Calculations on a slab cut parallel to the (001) plane of ZrO2 (zirconia) (roughly 8 angstroms thick) with DFT (PBEsol) yield an ionization energy of 5.18 eV.
When Sb2Se3 (orthorhombic, Pbnm setting, Pnma) is measured, the ionisation energy is 5.13 eV ((100) face, XPS valence band edge and secondary electron cut-off). With DFT-LDA, we obtain for a 2D sheet of Sb2Se3 (antimony selenide) [Pnma] (1 ML) an ionization energy of 5.22 eV.
Calculations on a (11-20) slab of B2NP [R3m] (7.3 Å thick layer) with DFT (PBE) yield an ionization energy of 5.05 eV.
With HSE06@PBE, we obtain for the (11-20) surface of MgCdZn2S4 [P3m1] (5.9 Å film) an ionization energy of 6.85 eV.